First-principles data

DFT-HSE06 run on ZnInAlSeS3 [P1] finished: density ρ = 3.811 g/cm3, mean nearest-neighbor separation = 2.323 angstrom, lattice parameter a = 5.618 angstrom, b-axis lattice constant = 5.614 angstrom, unit-cell edge length c = 6.540 angstrom, mean separation ⟨d⟩ between sulfur and its 3 closest neighbors = 2.367 angstrom
DFT-r2SCAN run on orthorhombic Cd3Zn2SSe4 [Imm2], +0.75% (001) biaxial strain finished: elastic strain energy = 0.503 meV per atom, avg. in-plane stress (+ = tension) = 0.415 GPa
GAM run on rhombohedral BeRb4As2 [R-3m] (remark: doubtful) finished: ⟨ε∞⟩ = 4.821, static refractive index n(0) averaged over directions = 2.196
r²SCAN+rVV10 run on rhombohedral Ni2IrGe4 [R-3m] finished: N(E) within ~0.2 eV of EF = 0.319 states/eV per atom
DFT (LDA) run on CaTiF6 [Fm-3m] finished: lowest ω_opt(Γ) (< 0 if imaginary) = -26.79 cm⁻¹
DFT-r2SCAN run on tetragonal HfY2O3 [I4/mmm] finished: out-of-plane (c-axis) ρλ product = 43.19 10⁻¹⁶ Ω m²
DFT-HSE06 run on tetragonal Ag2CuCa3 [P4/mmm] finished: lowest ω_opt(Γ) (< 0 if imaginary) = 54.15 cm⁻¹
DFT-PBEsol run on monoclinic Li2NaN9 [C2/m] finished: me* = 1.39 m₀
MACE-MPA-0 (machine-learned potential) run on Zr2NiPb [P21/m] (remark: doubtful: it relaxed to a cell whose proportions differ from the given one's by over 8%) finished: bulk modulus = 102 GPa
r²SCAN+rVV10+SOC run on hexagonal SnZnSr [P63/mmc] finished: formation enthalpy = -0.6 eV per atom
DFT-r2SCAN run on hexagonal GaAlAg2O4 [P-6m2], periodic 2/2 multilayer finished: density ρ = 6.786 g/cm3, mean nearest-neighbor separation = 1.995 angstrom, lattice parameter a = 2.935 angstrom, unit-cell edge length c = 24.69 angstrom, mean separation ⟨d⟩ between aluminum and its 6 closest neighbors = 1.938 angstrom, mean separation ⟨d⟩ between gallium and its 6 closest neighbors = 1.980 angstrom
r²SCAN+D3(BJ) run on 2H-TaS2, -1.5% [11-20] uniaxial strain finished: N(E) within ~0.2 eV of EF = 0.743 states/eV per atom, elastic strain energy = 2.666 meV per atom, axial stress under uniaxial loading (tensile positive) = -2.993 GPa
DFT-PBEsol run on tetragonal Al2Ni3PdTi2 [P-4m2], +4.5% [001]/[100] shear strain finished: N(E) within ~0.2 eV of EF = 0.775 states/eV per atom, elastic strain energy = 6.272 meV per atom, tangential stress = 3.705 GPa
r²SCAN+SOC run on orthorhombic Au5Pt [Cmmm], -2.4% (100) biaxial strain finished: volume = 17 A^3/atom
DFT-HSE06 run on orthorhombic Ga3In2BP6 [Pmm2] finished: calculated band-gap energy = 1.2 eV
MS-PBEl run on perovskite RuYO3 finished: N(E) within ~0.4 eV of EF = 0.426 states/eV per atom, spin polarization near the Fermi level = -52.36 %, largest local spin magnetic moment μ_spin = 0.761 μB; vs experimental value: ordered moment = 0.33 μB (for Ru, 1.7 K, neutron powder diffraction)
PBEsol+D3(BJ) run on InGa3Sb2As2 [Pm] finished: calculated band-gap energy = 0.0 eV
DFT-PBEsol run on trigonal HgZnTe2 [P3m1] finished: lowest ω_opt(Γ) (< 0 if imaginary) = 18.60 cm⁻¹
r²SCAN+SOC run on Ti3VGa2N2 [P3m1] finished: N(E) within ~0.2 eV of EF = 0.512 states/eV per atom
optB88-vdW run on monoclinic Al4N3P [Cm] finished: calculated direct band gap = 0.549 eV
DFT-r2SCAN run on cubic AlNiFeTa [F-43m] finished: volume = 13 A^3/atom
DFT-r2SCAN run on orthorhombic Zn2MgO3 [Immm] finished: density ρ = 5.850 g/cm3, mean nearest-neighbor separation = 2.113 angstrom, lattice parameter a = 3.009 angstrom, b-axis lattice constant = 4.250 angstrom, unit-cell edge length c = 9.014 angstrom, d_min(Zn–any atom) = 2.125 angstrom
PET-MAD-S 1.6 (machine-learned potential) run on orthorhombic InTi2Hf3 [Cmmm] finished: G_VRH = 46.45 GPa, polycrystalline Young's modulus (Hill) = 120.5 GPa, ν (Hill average) = 0.297, longitudinal sound velocity vl (polycrystalline) = 3.981 km/s, transverse sound velocity vt of the polycrystalline aggregate = 2.137 km/s, elastic-constant Debye temperature TD = 260.4 K
DFT-PBEsol run on LiYS2 [P-3m1] finished: C13 = 9.30 GPa, C33 = 94.23 GPa, C44 = 15.68 GPa, ν (Hill average) = 0.253, longitudinal sound velocity vl (polycrystalline) = 5.074 km/s, transverse sound velocity vt of the polycrystalline aggregate = 2.919 km/s
r²SCAN+rVV10 run on rhombohedral BaAs2Te4 [R-3m] finished: volume = 32 A^3/atom
MACE-MPA-0 (machine-learned potential) run on orthorhombic Cu2TlKBr4 [I222] finished: volume = 34 A^3/atom
DFT-r2SCAN run on Lu2Si2O7 [C2/m] finished: static k value = 8
DFT-HSE06 run on AgAlSiTe2Se2 [C2] (remark: doubtful: it includes the strain energy of another functional's geometry) finished: mixing energy relative to AgAlSiTe4 and AgAlSiSe4 in the I-4 structure = 11.11 meV per atom
B1WC run on MoSnS4 [I-4] (remark: doubtful) finished: calculated direct band gap = 0.706 eV
DFT-r2SCAN run on monoclinic Au2AgNaSe2 [C2/m] finished: harmonic average of the effective mass of holes over crystal directions = 0.568 m₀
TM run on Fe2Co3Ge [P-3m1] finished: net magnetic moment μ = 1.7 Bohr magnetons per atom
HISS run on Cu3Ir4Ga2 [P-3m1] finished: N(E) within ~0.2 eV of EF = 0.368 states/eV per atom